| Crystal | Space group | System | Method | Remark | Result | experiment |
|---|---|---|---|---|---|---|
| Au | - | - | DFT-PBE | - | volume 18.0 Å3/atom | volume = 16.88 Å³/atom (293 K, diffraction) |
| Pb3ZnGe3Si2O14 | P321, No. 150 | - | DFT-r2SCAN | - | volumetric mass density 6.48 g cm⁻³; E_hull (compound itself excluded from the hull) 33 meV/atom; crystal binding energy relative to isolated atoms 5.05 eV/atom | - |
| TlMgP3O9 | P-6c2, No. 188 | - | DFT-r2SCAN | - | volumetric mass density 4.03 g cm⁻³; E_hull (compound itself excluded from the hull) -5 meV/atom; crystal binding energy relative to isolated atoms 5.21 eV/atom | - |
| Br\|Ge4Si2\|Br at −3% strain with 12×10¹² electrons per cm² | - | - | LDA (charged gate) | - | bandgap Stark shift 182 meV; capacitive equivalent oxide thickness (CET) 1.62 nm | - |
| Rb2BaCaF6 | P21 | - | DFT-r2SCAN | - | net spin moment 0.00 μ_B/atom | - |
| LaCu | Pnma, No. 62 | (001) slab | DFT-r2SCAN | - | surface formation energy 1.03 J m⁻² | - |
| BaY3Pb2 | P4/nmm | - | DFT-PBE | - | net spin moment 0.00 μ_B/atom | - |
| M-NdTaO4 | - | - | DFT-HSE06 | 4f levels left out | computed energy gap 5.82 eV | - |